Computed values

Q: What does DFT-LDA give for FeS (space group P-6m2) (at 12 GPa) (remark: not the ground state; doubtful)?
A: The volume is 11.0 Å³ per atom.
As measured, FeS (P-62c) at ambient pressure has a volume of 15.10 Å³/atom (diffraction).

Task: estimate the optB86b-vdW result for Ba2TaSnO6 (space group P4/mmm).
Answer: density of states within about 0.2 eV of the Fermi level 0.103 states/eV per atom

Task: estimate the RPA@r2SCAN result for ZrFeRhGa (space group F-43m).
Answer: energy of formation -0.60 eV per atom

Q: What does DFT (PBEsol) give for rhombohedral Hg3Zn4Te7 (space group R3m) (ordered R3m structure with 29% unlike-atom pairs)?
A: The energy relative to the R3m order with 43% unlike pairs is 0.224 meV/atom.

Q: What does LDA (VWN) give for ScSi2 (space group P6/mmm)?
A: The density of states within about 0.2 eV of the Fermi level is 0.614 states/eV per atom and the mean Fermi velocity is 6.006 10⁵ m/s.

Q: What does MVS give for tetragonal Sc5Pt4Sn (space group P4/mmm) (+0.8% axial strain in the [100] direction)?
A: The density of states within about 0.2 eV of the Fermi level is 0.592 states/eV per atom.

Task: estimate the DFT (PBEsol) result for trigonal BiGaTeO6 (space group P312).
Answer: volume 12.9 Å³ per atom

Q: What does DFT (PBEsol) give for rhombohedral W2ZnC (space group R-3m)?
A: The density of states within about 0.2 eV of the Fermi level is 0.507 states/eV per atom and the mean Fermi velocity is 4.019 10⁵ m/s.

Q: What does DFT (PBEsol) give for BaMgCo5P2 (space group P4/mmm)?
A: The energy of formation is -0.36 eV per atom.

Q: What does HSE06+D3(BJ) give for monoclinic C8H8I4 (space group P21/c) (+1% axial strain in the [010] direction)?
A: The mean electron mass is 1.66 electron masses.

Task: estimate the r2SCAN meta-GGA result for tetragonal CuPt4Ni3 (space group I4/mmm).
Answer: density 16.02 g/cm³, mean distance to the nearest neighbour 2.615 Å, lattice constant a 3.850 Å, lattice constant c 14.26 Å and mean distance from the Cu site to its 12 nearest neighbours 2.665 Å

Q: What does PBEsol+U give for fergusonite GdNbO4?
A: The largest spin moment on one atom is 6.847 μB.

Task: estimate the DFT (PBEsol) result for monoclinic FePt3Pd3 (space group Cm) (constrained to the FeCo3Pd3 lattice).
Answer: density of states within about 0.2 eV of the Fermi level 1.135 states/eV per atom, spin polarisation near the Fermi level -2.10 % and largest spin moment on one atom 2.841 μB

Task: estimate the B3PW91 result for monoclinic AgHSe (space group Cc).
Answer: onset of strong absorption (10 per μm) 3.178 eV, reflectance at 589 nm 23.70 %, refractive index at 589 nm 2.894, extinction coefficient at 589 nm 0.094, refractive index at 193 nm 2.126 and extinction coefficient at 193 nm 1.232

Q: What does DFT (PBEsol) give for tetragonal GdScSi (space group I4/mmm) (under biaxial strain of +3% in the (001) plane)?
A: The net moment is 2.62 μB per atom.

Task: estimate the r2SCAN meta-GGA result for monoclinic V3W6Mo2 (space group C2/m).
Answer: lattice constant a 27.98 Å, lattice constant b 4.392 Å, lattice constant c 2.715 Å, density 14.44 g/cm³, mean distance to the nearest neighbour 2.675 Å and β of the conventional cell 93.68 °

Q: What does r2SCAN+D3(BJ) give for monoclinic SiSSe (space group P21/c) (-2% axial strain in the [001] direction)?
A: The hole mass (harmonic mean over directions) is 1.455 m_e, the median energy of the optical transitions is 6.841 eV, the energy relative to the unstrained cell is 1.549 meV/atom and the uniaxial stress, positive in tension is -0.907 GPa.

Task: estimate the HSE06 hybrid DFT result for Mg2PN3 (space group Cmc21) (+2.4% biaxial strain in the (100) plane, other dimensions held).
Answer: calculated band gap 4.72 eV
In the lab, unstrained Mg2PN3 (Cmc21) shows a band gap of 5.3 eV (powder, N K-edge X-ray emission and absorption spectroscopy).

Task: estimate the HSE06 hybrid DFT result for cubic NaSrTiBiO6 (space group F-43m).
Answer: lattice constant a 7.985 Å, density 6.046 g/cm³ and mean distance to the nearest neighbour 2.128 Å

Q: What does HSE06 hybrid DFT give for tetragonal YbPd2Pt (space group P4/mmm) (under biaxial strain of -0.8% in the (001) plane)?
A: The mean Fermi velocity is 2.359 10⁵ m/s, the energy relative to the unstrained cell is 0.959 meV/atom and the mean in-plane stress, positive in tension is -1.114 GPa.

Task: estimate the PBE0 result for tetragonal CaTiO3 perovskite (+2.4% axial strain in the [100] direction).
Answer: calculated band gap 4.45 eV
When unstrained CaTiO3 (orthorhombic perovskite, Pnma) is measured, the band gap is 3.5 eV.

Q: What does rVV10 give for monoclinic Pb2HgSTeSe (space group Cm) (remark: doubtful: it includes the strain energy of another functional's geometry)?
A: The energy of formation is -0.31 eV per atom.

Task: estimate the r2SCAN meta-GGA result for orthorhombic InGaPAs (space group Pmn21).
Answer: energy of formation -0.42 eV per atom

Task: estimate the HSE06 hybrid DFT result for rhombohedral LaFeO3 (-2% axial strain in the [11-20] direction).
Answer: net moment 1.00 μB per atom
In the lab, unstrained LaFeO3 (orthorhombic perovskite, Pnma) shows a saturation moment per atom of 0.0088 μB (single crystal, in a saturating field, weak ferromagnetic moment of canted antiferromagnet).